Stillinger-Weber (force field) run on ordered Cd0.75Hg0.25Se in P-43m finished: volume = 27.8 Å³/atom
PBEsol run on CaFeH3 in Pm-3m finished: bulk modulus = 102 GPa
PBEsol run on LaAlZrO5 in Amm2, 6 GPa finished: computed band gap = 3.39 eV
MACE-MPA-0 (machine-learned potential) run on half-Heusler LuNiSb finished: volume = 20.4 Å³/atom [experiment: volume = 20.04 Å³/atom (diffraction)]
MS2 run on ordered Sc0.25In0.25Al0.5N in P1, ordered P1 structure with 56% unlike-atom pairs (remark: doubtful: it includes the strain energy of another functional's geometry) finished: formation energy = -1.14 eV/atom
LDA run on Sn2S2SeTe in P3m1, +2% biaxial strain in the (0001) plane finished: density of states within about 0.2 eV of the Fermi level = 0.258 states/eV per atom, energy relative to the unstrained cell = 6.229 meV/atom, mean in-plane stress, positive in tension = 1.960 GPa
PBEsol run on Ru2B3 in P6_3/mmc, -1% isotropic strain within the (0001) plane finished: density of states within about 0.2 eV of the Fermi level = 0.207 states/eV per atom, energy relative to the unstrained cell = 3.728 meV/atom, mean in-plane stress, positive in tension = -6.682 GPa
PBEsol run on Ba2ScTaO6 in P4/mmm, -3.6% isotropic strain within the (001) plane (remark: doubtful) finished: electron effective mass = 0.41 m_e
HSE06@PBE run on BiTaO4 in I41/a finished: computed smallest direct gap = 4.983 eV [experiment: BiTaO4 (P-1): band gap = 3.06 eV (powder, UV-vis diffuse reflectance)]
PBE+D3(BJ) run on HfZr3S2Se6 in Pm, -3% uniaxial strain along [010] finished: longest distance from Hf to its first shell of neighbours = 2.674 Å, mean transverse strain = 0.478 %
rSCAN run on BaAl2HfO6 in P4/mmm (remark: doubtful: it includes the strain energy of another functional's geometry) finished: formation energy = -3.21 eV/atom
PET-MAD-S 1.6+D3(BJ) (machine-learned potential) run on tetragonal BiOCl in P4/nmm, at 6 GPa finished: volume = 17.1 Å³/atom [experiment: BiOCl (P4/nmm) at ambient pressure: volume = 18.59 Å³/atom (diffraction)]
LDA run on ZrMoC2 in P4/mmm, uniaxial strain ε = +1.5% along [001] finished: density of states within about 0.2 eV of the Fermi level = 0.427 states/eV per atom, mean Fermi velocity = 6.215 10⁵ m/s
MACE-MPA-0 (machine-learned potential) run on YNbO4 in P21/c, +2.4% biaxial strain in the (001) plane finished: volume = 14.0 Å³/atom [experiment: unstrained YNbO4 (C2/c): volume = 12.36 Å³/atom (diffraction)]
LDA run on Mg2TiSn3O10 in Cm (remark: doubtful) finished: hole mass (harmonic mean over directions) = 2.857 m_e
PBE run on Nb3Cr2N5 in C2/m, +1.2% isotropic strain within the (100) plane finished: magnetic moment = 0.51 μB/atom
vdW-DF-C09 run on HfTiN in Cmmm, +1.5% isotropic strain within the (001) plane finished: density of states within about 0.2 eV of the Fermi level = 0.454 states/eV per atom
SCAN run on ordered Ge0.4Si0.6 in R-3m finished: computed smallest direct gap = 1.374 eV
PBEsol run on ordered ZrS1.5Se0.5, two-dimensional crystal finished: formation energy = -1.51 eV/atom
PBE run on ordered Cd0.5Zn0.5O in Cm, +1.5% isotropic strain within the (001) plane finished: lattice constant a = 12.83 Å, lattice constant b = 3.496 Å, lattice constant c = 8.156 Å, density = 5.902 g/cm³, mean distance to the nearest neighbour = 2.079 Å, shortest distance from O to its first shell of neighbours = 2.008 Å
PBEsol run on CdSnP2 in R3m, uniaxial strain ε = -2.4% along [1-100] finished: density of states within about 0.2 eV of the Fermi level = 0.133 states/eV per atom, energy relative to the unstrained cell = 2.175 meV/atom, uniaxial stress, positive in tension = -1.119 GPa
GFN1-xTB (tight binding) run on 21R-SiC in R3m, uniaxial strain ε = +0.5% along [0001] finished: computed band gap = 2.17 eV [experiment: unstrained SiC (21R, R3m): band gap = 2.86 eV (exciton energy gap, at 4.2 or 6 K)]
PBE run on CoTe in P63/mmc, -0.75% biaxial strain in the (0001) plane finished: lattice constant a = 3.882 Å, lattice constant c = 5.332 Å, density = 8.904 g/cm³, mean distance to the nearest neighbour = 2.608 Å, shortest distance from Te to its first shell of neighbours = 2.608 Å, longest distance from Te to its first shell of neighbours = 2.608 Å [experiment: unstrained CoTe (B8, P63/mmc): density = 8.77 g/cm³; unstrained CoTe (NiAs type, P63/mmc): a = 3.886, c = 5.36 Å]
PBEsol run on CuPb4P3 in P-6m2, at 1 GPa finished: density of states within about 0.2 eV of the Fermi level = 0.592 states/eV per atom